GFN1-xTB (tight binding) gives monoclinic Bi<sub>3</sub>SbSeTe<sub>5</sub> in No. 8 (biaxial ε<sub>∥</sub> = +2%, (100) plane) a strain energy per atom of 4.298 meV per atom and a ⟨σ<sub>∥</sub>⟩ (tension positive) of 1.163 GPa.
GGA-PBE predicts that A15 IrV<sub>3</sub> has a formation energy per atom of -0.51 eV atom⁻¹.
PET-MAD-S 1.6 (machine-learned potential) predicts that In2TeS in Ima2 (-1.2% biaxial strain in the (001) plane) has an atomic volume of 29.6 Å³/atom.
GGA-PBE predicts that A15 GaMo<sub>3</sub> (-0.75% uniaxial strain parallel to [001]) has an atomic volume of 15.2 Å³/atom. In the lab, unstrained GaMo3 (Pm-3n) shows a volume of 15.06 Å³/atom (65 K, diffraction).
GGA-PBEsol predicts that LiSrZrNbO6 in F-43m (remark: doubtful) has a hole conductivity effective mass (directional harmonic mean) of 1.474 m0.
HSE06@PBE gives monoclinic Hf<sub>2</sub>BaO<sub>5</sub> in No. 12 (+1.5% uniaxial strain parallel to [010]) a calculated bandgap energy of 5.09 eV.
r2SCAN meta-GGA predicts that monoclinic Rb<sub>6</sub>ClBr<sub>5</sub> in No. 12 (biaxial ε<sub>∥</sub> = +0.5%, (100) plane) has a calculated bandgap energy of 4.90 eV.
rev-vdW-DF2 predicts that Al3B5N8 in Pmm2 (at 3 GPa) (remark: doubtful) has a hole conductivity effective mass (directional harmonic mean) of 1.109 m0.